When lithium nickel oxide (LiNiO2) [C2/m, No. 12] is calculated with r²SCAN+U, the energy of formation is -1.5 eV/atom. Measurements on LiNiO2 (R-3m) find a formation enthalpy of -593.2 kJ/mol (powder, 298 K, high-temperature oxide melt drop solution calorimetry). We ran r²SCAN on Cu3Pd2O5 [P4_2/m, No. 84] and found that its energy of formation is -0.7 eV/atom. We ran HSE06 on Sr2ZnTeO6 [C2/m, No. 12] and found that its energy of formation is -2.1 eV/atom. We ran r²SCAN on TlPH2 [Cmcm, No. 63] (spin-paired calculation) and found that its energy of formation is 0.1 eV/atom. We ran r²SCAN on FeBe5 [P-3m1, No. 164] and found that its energy of formation is -0.1 eV/atom. When K3AuGe4 [Pmmn, No. 59] is calculated with r²SCAN, the energy of formation is -0.3 eV/atom. When NaCu3Se2 [R3m] is calculated with HSE06, the energy of formation is -0.5 eV/atom. We ran r²SCAN+rVV10 on Y2Tc3NiP4 [P-4m2] and found that its energy of formation is -1.0 eV/atom. When MgMnO2(OH)2 [Pm, No. 6] is calculated with r²SCAN, the energy of formation is -1.9 eV/atom. When DyHO [Pnma, No. 62] is calculated with r²SCAN, the energy of formation is -2.5 eV/atom. When CuCoF6 [C2, No. 5] is calculated with r²SCAN+U, the energy of formation is -1.8 eV/atom. We ran HSE06 on lithium aluminum oxide (LiAlO2) [I4_1/amd, No. 141] and found that its energy of formation is -2.8 eV/atom. In the lab, LiAlO2 (P41212) shows a formation enthalpy of -1190 kJ/mol (298 K, Kubaschewski's thermochemical tables).